Computed values

PBEsol+DMFT run on D022 TiAl₃ finished: long-time d-shell moment in the paramagnet (maximum over sites) = 0.152 Bohr magnetons, largest instantaneous d-shell moment m_inst = 1.669 Bohr magnetons, m*/m_band = 1.137
PET-OMAD-S (machine-learned potential) run on Ti₂Pt₂GeSi in P4̄m2, #115 finished: isotropic shear modulus μ (Hill approximation) = 64.12 GPa, isotropic Young's modulus in the Voigt–Reuss–Hill (VRH) scheme = 170.2 GPa, elastic tensor component C11 = 262.3 GPa, elastic tensor component C12 = 95.08 GPa, elastic tensor component C13 = 134.5 GPa, elastic tensor component C33 = 221.6 GPa
DFT-r2SCAN run on Sc₂S in P6₃/mmc, #194 finished: ab-plane electron-phonon resistivity at 300 K = 74.20 micro-ohm cm, phonon-limited resistivity along the c axis at 300 K = 65.42 micro-ohm cm, electron-phonon interaction constant lambda = 0.600, conduction-electron mean free path at 300 K = 1.904 nm
DFT-r2SCAN run on MoRh₆Al in P4/mmm, #123 finished: electrical resistivity at 300 K = 13.9 micro-ohm cm
HSE06+D3 run on ordered Sr₀.₅Ca₀.₅I₂ in P2/m, #10 (remark: without LO-TO splitting) finished: ω_max(Γ) = 188 cm-1
DFT-r2SCAN run on orthorhombic BaSi₂ in Pnma, #62, +1% uniaxial strain along [001] finished: volume = 29.7 Å3/atom [observed: unstrained BaSi2 (Pnma): volume 29.03 Å³/atom (diffraction)]
DFT-HSE06 run on TaAl in Cmmm, #65 finished: electronic density of states near the Fermi level (within about 0.2 eV) = 0.296 states/eV per atom, average electron speed at the Fermi level = 6.162 10⁵ m/s
DFT-HSE06 run on Ti₃VAl₂C₂ in P3m1, #156 finished: compression modulus = 167 GPa